First-principles data

1. KB3S5 in C2, gap: HSE06, wavelength: 589, thickness: 500: r²SCAN calculated Kane energy parameter of the lowest vertical band-to-band transition 0.07 eV
2. hexagonal yttrium orthoaluminate in P63/mmc: r²SCAN, of the electrons alone, at long wavelengths Δn 0.048, refr. index 1.883 [measured: YAlO3 (Pnma): size of the birefringence 0.017 (single crystal, at 589 nm), refractive index 1.95 (298 K, Ce-activated)]
3. HZO in I-4m2, temperature: 300: r²SCAN lattice thermal conductivity along the c axis at 300 K (BTE, r2SCAN) 4.61 W/(m·K)
4. V2Mn5Co2Al3 in I4mm: r²SCAN maximum on-site magnetic moment 3.34 μB, μ0M 0.25 T, Fermi-level spin polarization magnitude 15 %
5. CaV4O11 in C2/m: r²SCAN theoretical density 3.08 g/cc, signed distance to the hull of all other phases (positive above) 15 meV per atom, cohesive energy per atom 5.90 eV atom⁻¹
6. barium orthotellurate in Cc: an optimally tuned hybrid (PBE-based) tuned short-range Hartree–Fock exchange fraction 24.6 %, Wannier spread Ω of the orbital used for tuning 1.67 Å²
7. Zn3In8Sn3N14 in P21: r²SCAN+rVV10 magnetic moment per atom 0.00 μB/atom
8. CrSi2O5 in Pnma, temperature: 300: Boltzmann equation in r²SCAN mean fractional phonon linewidth at T = 300 K from r²SCAN Boltzmann transport calculations 2.27 %, relative coherence contribution to the lattice thermal conductivity at 300 K (BTE, r2SCAN) 10.65 %
9. NiMnF6 in R-3, temperature: 300: Boltzmann equation in the hybrid HSE06 (remark: without scattering by spins) average lattice thermal conductivity at 300 K from the Boltzmann transport equation (HSE06) 5.75 W/(m·K), smallest eigenvalue of κ_lat (HSE06, phonon BTE, T = 300 K) 5.05 W/(m·K), κL,max/κL,min at 300 K (HSE06, BTE) 1.42
10. manganese germanium diphosphide in I-42d, temperature: 300: Boltzmann equation in r²SCAN (remark: without scattering by spins) mean phonon thermal conductivity at 300 K calculated with the r2SCAN functional 15.5 W/(m·K), minimum over directions of the lattice thermal conductivity κl at 300 K from r2SCAN Boltzmann transport 14.61 W/(m·K), ratio of largest to smallest principal lattice thermal conductivity at 300 K from the phonon Boltzmann equation at the r²SCAN level 1.19
11. IrOs2O6 in P42/mnm: PBEsol K0 305 GPa
12. Te2Se in C2/m: r²SCAN+rVV10, for the best-conducting or the mean polarisation energy of the lowest-lying plasmon mode for the most conducting or the mean polarization 6.16 eV
13. Mg2HfZr3N6 in C2: r²SCAN, for the best-conducting or the mean polarisation energy of the lowest-lying plasmon mode for the most conducting or the mean polarization 1.91 eV
14. TaS3 in C2/m: r²SCAN+rVV10 volume per atom 19.6 Å^3/atom [measured: volume 19.46 Å³/atom (293 K, diffraction)]
15. Na12HfO6 in R-3: r²SCAN E_f -1.45 eV atom⁻¹
16. CrTiSbO6 in P2/c: a learned potential, harmonic, on a structure that the potential relaxed and DFT didn't wavenumber of the lowest-lying q = 0 optical phonon computed with an ML potential (negative for an unstable mode) 105 cm⁻¹, ML-potential frequency of the top Gamma-point phonon excluding the LO shift 801 cm⁻¹, phonon ω_min over cell-doubling q (ML potential, < 0 if imaginary) 82 cm⁻¹, frequency of the most unstable phonon mode with a machine-learned interatomic potential (negative, or 0 if all modes are stable) 0 cm⁻¹, phonon ω_max (MLIP) 836 cm⁻¹, average phonon frequency from a machine-learning interatomic potential 427 cm⁻¹
17. Ca2InSb13 in Fm-3m: r²SCAN+rVV10 theoretical density 6.23 g/cc, signed distance to the hull of all other phases (positive above) 160 meV per atom, cohesive energy per atom 2.86 eV atom⁻¹, N(EF) 0.51 per eV per atom
18. Nd2SiO5 in P21/c: r²SCAN shear modulus μ 53 GPa, Young's modulus (Y) 138 GPa
19. Mo4TcSiB2 in Amm2: isotropic Eliashberg theory in r²SCAN isotropic Eliashberg Tc 8.2 K
20. ThFeCoSi2 in I-4m2: PBEsol shear modulus μ 106 GPa, Young's modulus (Y) 264 GPa
21. MgAgP in F-43m, temperature: 300: Boltzmann equation in the hybrid HSE06 average lattice thermal conductivity at 300 K from the Boltzmann transport equation (HSE06) 3.10 W/(m·K), smallest eigenvalue of κ_lat (HSE06, phonon BTE, T = 300 K) 3.10 W/(m·K), κL,max/κL,min at 300 K (HSE06, BTE) 1.00, mean relative phonon linewidth at 300 K (HSE06) 3.8 %, relative coherence contribution to the lattice thermal conductivity at 300 K (BTE, HSE06) 4.08 %
22. TiCl2 in P63/mmc: G0W0 from r²SCAN calculated spin-orbit-corrected G0W0 minimum direct gap 1.46 eV, lowest direct bandgap relative to the fundamental bandgap (one-shot GW with spin-orbit interaction) 0.14 eV
23. vanadium(II) fluoride in Pbca: HSE06 calculated direct band gap 3.98 eV
24. (001)-oriented Li2In3Sn3 surface in I-4m2: r²SCAN surface formation energy 0.57 J/m²